| compound | space group | case | method | result | experimental value |
|---|---|---|---|---|---|
| Ru2CuAl | No. 119 | - | PBEsol | phonon-limited resistivity at 300 K 63 μΩ cm | - |
| B2 ScCd | Pm-3m | - | PBEsol | density of states within about 0.2 eV of the Fermi level 1.055 states/eV per atom; mean Fermi velocity 3.302 10⁵ m/s; shear modulus (Hill average) 36.51 GPa; Young's modulus (Hill average) 94.43 GPa; elastic constant C11 97.11 GPa; elastic constant C12 65.73 GPa | - |
| HfZrBSi | No. 123 | - | PBEsol | lowest optical phonon at the zone centre (negative if imaginary) 109.7 cm⁻¹; resistivity from phonons at 300 K (in the basal plane) 11.52 μΩ cm; resistivity from phonons at 300 K (along c) 11.38 μΩ cm; electron-phonon coupling constant λ 0.343; electrons' mean free path at 300 K 11.19 nm | - |
| α-Ti | No. 194 | at 6 GPa | RPBE | resistivity times mean free path, ρλ (in the basal plane) 12.51 10⁻¹⁶ Ω m²; resistivity times mean free path, ρλ (along c) 9.778 10⁻¹⁶ Ω m² | - |
| WGeSi | Fdd2 | - | PET-OMat-S (machine-learned potential) | bulk modulus 186 GPa | - |
| delafossite CuInO2 | No. 166 | - | LAK | calculated band gap 0.7 eV | - |
| Ba | Im-3m | - | PET-OMAD-S (machine-learned potential) | bulk modulus 7 GPa | bulk modulus = 9.81 GPa |
| NbGe3 | No. 139 | - | PET-OMat-S (machine-learned potential) | lowest optical phonon at the zone centre (negative if imaginary) -73.01 cm⁻¹ | - |
| hexagonal Na3Sb | No. 194 | -1% (0001) biaxial strain | r2SCAN | lattice constant a 5.266 Å; lattice constant c 9.483 Å; density 2.781 g/cm³; mean distance to the nearest neighbour 3.097 Å; shortest distance from Sb to its first shell of neighbours 3.041 Å; longest distance from Sb to its first shell of neighbours 3.430 Å | unstrained Na3Sb (hexagonal, P63/mmc): a = 5.366, c = 9.515 Å, density = 2.67 g/cm³ (calculated density) |
| Cu3Au-type ScPt3 | - | - | r2SCAN | phonon-limited resistivity at 300 K 17 μΩ cm | - |
| AlB2-type VB2 | - | uniaxial strain ε = +1.5% along [11-20] | PBEsol | mean transverse strain -0.267 % | - |
| B3 BeTe | - | uniaxial strain ε = -1% along [111] | PBEsol | Poisson's ratio (Hill average) 0.228; longitudinal speed of sound in a polycrystal 4.777 km/s; transverse speed of sound in a polycrystal 2.836 km/s; elastic Debye temperature 334.2 K | - |
| CaMg2Sb2 | No. 164 | -1% (0001) biaxial strain | PBE0@PBE | calculated band gap 2.1 eV | - |
| antifluorite Li2O | - | -2% (001) biaxial strain | PBEsol | volume 8 Å³/atom | unstrained Li2O (Fm-3m): volume = 8.26 Å³/atom (diffraction) |
| Pd2AuAgSn | P3m1 | - | PET-MAD-S 1.6 (machine-learned potential) | shear modulus (Hill average) 18.47 GPa; Young's modulus (Hill average) 52.42 GPa; elastic constant C11 136.6 GPa; elastic constant C12 109.3 GPa; elastic constant C13 74.07 GPa; elastic constant C33 186.0 GPa | - |
| delafossite AgRhO2 | - | - | PBE | mean electron effective mass 0.43 m_e | - |